Computed values

compound; space group; case; theory; remark; result; lab value
GaCsGeSeS₃; P1; -; PET-OMat-S+D3(BJ) (machine-learned potential); -; frequency of the lowest Γ-point optical mode (negative values denote imaginary frequencies) 39.21 cm⁻¹; -
GeSb₂Se₄; R3̄m; at a pressure of 0.5 GPa; r2SCAN+rVV10; -; frequency of the lowest Γ-point optical mode (negative values denote imaginary frequencies) 21.25 cm⁻¹; -
CuZr₃Hf₂; P4/mmm; -; PET-OMat-S (machine-learned potential); -; frequency of the lowest Γ-point optical mode (negative values denote imaginary frequencies) 51.04 cm⁻¹; -
Zn₃Hg₃S₅Se; P3m1; -; Stillinger-Weber (force field); -; frequency of the lowest Γ-point optical mode (negative values denote imaginary frequencies) 30.75 cm⁻¹; -
Ti4Bi2Sb5As; Amm2; +1.2% biaxial strain in the (010) plane; PET-OMat-S (machine-learned potential); -; frequency of the lowest Γ-point optical mode (negative values denote imaginary frequencies) 59.89 cm⁻¹; -
selenious anhydride; P4₂/mbc; -; r2SCAN+D3(BJ); -; frequency of the lowest Γ-point optical mode (negative values denote imaginary frequencies) 47.65 cm⁻¹; -
sulfuryl dichloride; Fdd2; at a pressure of 4 GPa; HSE06+D3; doubtful: it relaxed to a cell whose proportions differ from the given one's by over 8%; frequency of the lowest Γ-point optical mode (negative values denote imaginary frequencies) -52.99 cm⁻¹; -
tetragonal lanthanum orthovanadate; I4₁/amd; -; DFT (r2SCAN); -; "frequency of the lowest Γ-point optical mode (negative values denote imaginary frequencies) 83.55 cm⁻¹; Tr(κL)/3 at 300 K 8.102 W/(m·K); κL (⊥ c, 300 K) 7.185 W/(m·K); lattice thermal conductivity parallel to c (300 K) 9.936 W/(m·K); direction-averaged lattice contribution to the thermal conductivity at 300 K with every element isotopically pure 8.110 W/(m·K)"; -
ordered Cd₀.₂₅Hg₀.₂₅Zn₀.₅Te; R3m; -; DFT (r2SCAN); -; "frequency of the lowest Γ-point optical mode (negative values denote imaginary frequencies) 20.88 cm⁻¹; Tr(κL)/3 at 300 K 1.780 W/(m·K); κL (⊥ c, 300 K) 2.130 W/(m·K); direction-averaged lattice contribution to the thermal conductivity at 300 K with every element isotopically pure 1.806 W/(m·K)"; -
Mo₂Ta; Cmcm; -; DFT (r2SCAN); -; frequency of the lowest Γ-point optical mode (negative values denote imaginary frequencies) 118.2 cm⁻¹; -
marcasite-type RuAs2; Pnnm; +1% uniaxial strain along [001]; DFT (r2SCAN); -; "frequency of the lowest Γ-point optical mode (negative values denote imaginary frequencies) 133.6 cm⁻¹; Tr(κL)/3 at 300 K 33.85 W/(m·K); direction-averaged lattice contribution to the thermal conductivity at 300 K with every element isotopically pure 37.07 W/(m·K)"; unstrained RuAs2 (Pnnm): thermal conductivity = 16 W/(m K) (polycrystal, 295 K, laser flash)
ordered Cs₀.₂₅Rb₀.₇₅Cl₂; Cm; with the lattice vectors of CsRb₃Br₈; DFT (r2SCAN); -; "frequency of the lowest Γ-point optical mode (negative values denote imaginary frequencies) 10.78 cm⁻¹; orientationally averaged electronic relative permittivity εr,∞ 2.509; n∞ (orientational average) 1.584"; -
α-V2O5; Pmmn; -; DFT (PBEsol); -; "frequency of the lowest Γ-point optical mode (negative values denote imaginary frequencies) 63.05 cm⁻¹; orientationally averaged electronic relative permittivity εr,∞ 5.459; n∞ (orientational average) 2.337"; electronic permittivity = 4, refractive index = 2.42
WCaF₆; Fm3̄m; -; DFT (LDA); -; frequency of the lowest Γ-point optical mode (negative values denote imaginary frequencies) -38.54 cm⁻¹; -
MgGeAs2; Pna21; -; DFT (PBEsol); -; frequency of the lowest Γ-point optical mode (negative values denote imaginary frequencies) 49.16 cm⁻¹; -
BaSrCu2S2F2; P4mm; +3.6% shear strain between [110] and [001]; DFT (r2SCAN); -; "frequency of the lowest Γ-point optical mode (negative values denote imaginary frequencies) 56.45 cm⁻¹; orientationally averaged electronic relative permittivity εr,∞ 5.009; n∞ (orientational average) 2.238"; -
MnAgZnIn; P4mm; -2.25% uniaxial strain along [110], other dimensions held; PET-OMat-S (machine-learned potential); doubtful: it relaxed to a cell whose proportions differ from the given one's by over 8%; frequency of the lowest Γ-point optical mode (negative values denote imaginary frequencies) 67.22 cm⁻¹; -
LiO₄Cl; I4̄2m; -; DFT (LDA); -; "frequency of the lowest Γ-point optical mode (negative values denote imaginary frequencies) 162.0 cm⁻¹; orientationally averaged electronic relative permittivity εr,∞ 2.567; n∞ (orientational average) 1.602; optical birefringence (extraordinary minus ordinary) 0.016"; -
ordered Ba₀.₅Ca₀.₅Mo₂O₄; Amm2; ε_[001] = +3.6%, uniaxial; DFT (r2SCAN); -; frequency of the lowest Γ-point optical mode (negative values denote imaginary frequencies) 84.92 cm⁻¹; -
GeSc2SeTe3; R3m; -; r2SCAN+rVV10; -; frequency of the lowest Γ-point optical mode (negative values denote imaginary frequencies) 26.75 cm⁻¹; -
FeSc₃O; Pm3̄m; -; PET-OMat-S (machine-learned potential); -; frequency of the lowest Γ-point optical mode (negative values denote imaginary frequencies) 149.1 cm⁻¹; -
HfZnN₂; I4₁/amd; -; DFT (PBEsol); -; "frequency of the lowest Γ-point optical mode (negative values denote imaginary frequencies) -85.88 cm⁻¹; orientationally averaged electronic relative permittivity εr,∞ 9.579; n∞ (orientational average) 3.095"; -
InPd₂Zr; P6₃/mmc; -; PET-OMAD-S (machine-learned potential); -; frequency of the lowest Γ-point optical mode (negative values denote imaginary frequencies) 59.24 cm⁻¹; -
Cs2PbI4; C2/m; -; MACE-MPA-0 (machine-learned potential); -; frequency of the lowest Γ-point optical mode (negative values denote imaginary frequencies) 25.70 cm⁻¹; -